Calculated properties

ordered NiGe<sub>0.25</sub>Si<sub>0.75</sub> (Pm)
functional: rSCAN
computed electronic band gap: 0.00 eV

ordered In<sub>0.4</sub>Ga<sub>0.4</sub>Al<sub>0.2</sub>As (Cm), uniaxial strain ∥ [001]: +1.5%, transverse dimensions constant
functional: HSE06@PBE
computed electronic band gap: 0.75 eV

rock-salt BaSe (Fm-3m)
functional: PBE0
computed electronic band gap: 3.51 eV
experiment: band gap = 3.6 eV

ordered Ga<sub>0.5</sub>Al<sub>0.5</sub>N (P3m1)
functional: PW91
computed electronic band gap: 2.88 eV

GeBi2Sb2Te7 (P3m1)
functional: HSE06@PBE
remark: doubtful: the step to a band edge, which was taken from another method's bands, may not hold here
computed electronic band gap: 0.46 eV

BN (P-6m2)
functional: DFT (r2SCAN)
computed electronic band gap: 4.91 eV
experiment: optical gap = 6.04 eV (deep-UV cryogenic micro-photoluminescence of the exciton)

wurtzite GaN
functional: MS2
computed electronic band gap: 2.07 eV
experiment: band gap = 3.4 eV (2H)

YSc<sub>6</sub>InN<sub>8</sub> (Cmmm)
functional: hybrid DFT (HSE06)
computed electronic band gap: 1.48 eV

Al<sub>3</sub>As<sub>2</sub>Sb (P3m1)
functional: PBEsol0
computed electronic band gap: 1.89 eV

delafossite AgCrO<sub>2</sub>
functional: DFT (PBE)
computed electronic band gap: 0.00 eV
experiment: band gap = 1.68 eV

Hg4S2SeTe (P3m1), P3m1 order with 40% unlike pairs
functional: DFT (PBE)
computed electronic band gap: 0.00 eV

MnV<sub>2</sub>O<sub>6</sub> (C2/m)
functional: hybrid DFT (HSE06)
computed electronic band gap: 2.15 eV

ordered PbZr<sub>0.5</sub>Ti<sub>0.5</sub>O<sub>3</sub> (P4/mmm)
functional: DFT (r2SCAN)
computed electronic band gap: 2.02 eV

Rb<sub>3</sub>PBr<sub>6</sub> (Fm-3m), pressure: 1 GPa
functional: GLLB-SC
computed electronic band gap: 3.99 eV

Sr2TiSnO6 (P4/mmm)
functional: DFT (r2SCAN)
computed electronic band gap: 2.37 eV

NaScHf<sub>2</sub>O<sub>6</sub> (I-42m), pressure: 4 GPa
functional: optB88-vdW
computed electronic band gap: 3.18 eV

Pb<sub>2</sub>AlSbO<sub>6</sub> (P4/mmm)
functional: DFT (r2SCAN)
computed electronic band gap: 1.53 eV

ordered In<sub>0.25</sub>Ga<sub>0.5</sub>Al<sub>0.25</sub>As (Pm), under uniaxial strain of +1.6% in the [010] direction
functional: DFT (PBEsol)
computed electronic band gap: 0.42 eV

ordered WS<sub>1.25</sub>Se<sub>0.75</sub> (Cm), Cm chemical order, 50% hetero-pairs
functional: GLLB-SC
computed electronic band gap: 1.45 eV

Zr<sub>2</sub>N<sub>2</sub>O (P2<sub>1</sub>/m), (001) biaxial strain, ε = -3%
functional: PBE0@PBE
computed electronic band gap: 2.83 eV

ordered ZnS<sub>0.5</sub>Se<sub>0.5</sub> (P3m1), (0001) biaxial strain, ε = -1%
functional: HSE06@PBE
computed electronic band gap: 2.57 eV

VWN<sub>2</sub> (P4/mmm)
functional: DFT (PBEsol)
computed electronic band gap: 0.00 eV

WTaO<sub>4</sub> (P-42<sub>1</sub>m)
functional: HSEsol
computed electronic band gap: 0.00 eV

ordered Sc<sub>0.4</sub>Ga<sub>0.4</sub>Al<sub>0.2</sub>N (R3m)
functional: rev-vdW-DF2
computed electronic band gap: 0.73 eV